Simulation summary

MS-PBEl run on Ti₂Pb (Cmcm) finished: calculated band-gap energy = 0.00 eV
HSE06 run on HfZrNbTe₆ (P3m1), biaxially strained by +0.8% in the (0001) plane finished: calculated band-gap energy = 0.00 eV
HSE06 run on Cu2Al2SSe3 (C2) finished: calculated band-gap energy = 2.46 eV
rev-vdW-DF2 run on Sr₂TeBr₂ (R3̄m), +2.25% [0001] uniaxial strain, lateral dimensions fixed finished: calculated band-gap energy = 2.74 eV
PBEsol run on InGaP2 (P3m1), at 1 GPa finished: calculated band-gap energy = 0.67 eV [observed: InGaP2 (phase not stated) at ambient pressure: band gap 1.8 eV]
DD-RSH-CAM run on K2MgGeSe2S2 (C2) finished: calculated band-gap energy = 4.43 eV
LDA (VWN) run on VPdSi₂ (P4/mmm) finished: calculated band-gap energy = 0.00 eV
HLE16 run on LaSc₃O₆ (R3) (remark: doubtful) finished: calculated band-gap energy = 2.32 eV
HSEsol run on pyrochlore Lu2Ti2O7 (Fd-3m) finished: calculated band-gap energy = 4.25 eV
r²SCAN-L run on Ga₃P₂As (P3m1), biaxially strained by -1.5% in the (0001) plane finished: calculated band-gap energy = 1.44 eV
AM05 run on Sr₃VBiO₈ (R3m) finished: calculated band-gap energy = 1.23 eV
B3PW91 run on enargite-type copper thiophosphate, biaxially strained by -0.5% in the (010) plane finished: calculated band-gap energy = 2.65 eV
DD-RSH-CAM run on K₂InH₅ (P4/mmm) finished: calculated band-gap energy = 3.52 eV
HISS run on NbV₂Zn₃ (C2/m) finished: calculated band-gap energy = 0.00 eV
r²SCAN+D3(BJ) run on CsK₄F₅ (C2/m) finished: calculated band-gap energy = 6.64 eV
LDA run on Sc₂IrCu (Fm3̄m), +2.4% biaxial strain parallel to (110), zero out-of-plane strain finished: calculated band-gap energy = 0.00 eV
HSE06 run on Li₂Cu (I4/mmm) finished: calculated band-gap energy = 0.00 eV
HSE06 run on ZrAgGa (I4mm) finished: calculated band-gap energy = 0.00 eV
AM05 run on Sc₃ZnGa₃Ge₂ (P6̄2m) finished: calculated band-gap energy = 0.00 eV
v2-sregTM run on CsRbCa2Bi2 (P4mm) finished: calculated band-gap energy = 1.12 eV
evGW0@r²SCAN run on In₂Se₂S (Cm) finished: calculated band-gap energy = 1.80 eV
HSE06 run on MgLaScCd (F-43m), +2% uniaxial strain along [100], other dimensions held finished: calculated band-gap energy = 0.00 eV
mBJ run on rock-salt zinc oxide (Fm3̄m) finished: calculated band-gap energy = 2.82 eV [observed: ZnO (wurtzite, P63mc): band gap 3.4 eV (300 K)]
optB86b-vdW run on tetradymite-type Bi₂Te₂Se (R3̄m), uniaxial strain ε = -3% along [11̄00] finished: calculated band-gap energy = 0.18 eV [observed: unstrained Bi2Te2Se (kawazulite, rhombohedral tetradymite-type, R-3m): band gap 0.3 eV (single crystal, 295 K, infrared reflectance with Kramers-Kronig analysis)]
DD-RSH-CAM run on Hf3SSe5 (P3m1), at 2 GPa finished: calculated band-gap energy = 0.98 eV
HSE06 run on KAu (potassium auride) (Fm3̄m) finished: calculated band-gap energy = 2.64 eV
rVV10 run on Zr₂TiS₂Se₄ (P3m1) (remark: doubtful: the gap is so narrow that the bands may be crossed or inverted) finished: calculated band-gap energy = 0.05 eV
MS-PBEl run on KLa₂F₇ (Cmmm) finished: calculated band-gap energy = 6.74 eV
TASK run on wolframite-type scandium niobate (P2/c) finished: calculated band-gap energy = 4.49 eV [observed: band gap 4.8 eV (monoclinic wolframite-type, powder, UV-vis diffuse reflectance)]
HSE06+D3(BJ) run on 2H-tin disulfide (P3̄m1) finished: calculated band-gap energy = 2.23 eV [observed: band gap 2.28 eV (single crystal, 300 K, indirect, XPS and IPES)]
HSE06 run on orthorhombic magnesium germanium nitride finished: calculated band-gap energy = 4.14 eV [observed: MgGeN2 (Pna21): band gap 4.28 eV (film, optical transmittance)]
mBEEF run on Zr₂TaSi₂ (P4/mbm) finished: calculated band-gap energy = 0.00 eV